DFT results

[r²SCAN+rVV10] SrLaAsTe (R3m): magnetic moment = 0.00 μB/atom
[GW (G₀W₀@HSE06)] BeIn15As15Te (Cm), start: HSE06: computed band gap = 0.79 eV
[HSE06] LiTaO2 (P63/mmc): computed band gap = 2.68 eV
[r2SCAN] boron selenide (Cc): shear modulus = 60 GPa, Young's modulus = 140 GPa
[r2SCAN] Ca7Al (P4/mmm): volume = 38.3 Å³/atom
[r²SCAN+rVV10] CaAgSF (R-3m): magnetic moment = 0.00 μB/atom
[r2SCAN] Ti2Fe2Ru2AlSiH (Pmmm): bulk modulus = 203 GPa
[r2SCAN] CoRhGe2 (Pmn21): largest atomic moment = 0.96 μB, magnetisation = 0.00 T, size of the spin polarisation at Fermi level = 0.00 %, lead of parallel spins over the best other order = -24 meV per magnetic atom
[RPBE] rhodium ditelluride(100) (C2/m), slab: large: adsorption energy of H by RPBE = -0.21 eV, adsorption energy of CH3 by RPBE = 0.98 eV, adsorption energy of H less that of CH3 by RPBE = -1.19 eV
[G₀W₀@HSE06 with spin-orbit coupling] MgSc2HfTe6 (P-31m), start: HSE06: computed band gap = 1.17 eV
[r²SCAN+U] lithium copper vanadate (Imma): magnetic moment = 0.00 μB/atom [experimental value: saturation moment per atom = 0.1643 μB (single crystal, in a saturating field, along c, 1.3 K, pulsed-field magnetisation)]
[r2SCAN] Fe2ReIn (Cmcm): formation energy = 0.04 eV/atom
[r²SCAN+rVV10] TmPS (Pnma): formation energy = -1.83 eV/atom
[r2SCAN] Ni5Al4Sb2 (P-3m1): magnetic moment = 0.00 μB/atom
[r2SCAN] InGaO3 (R3m): shear modulus = 80 GPa, Young's modulus = 212 GPa
[r2SCAN] CsNa2Hf6N9 (C2/m): magnetic moment = 0.00 μB/atom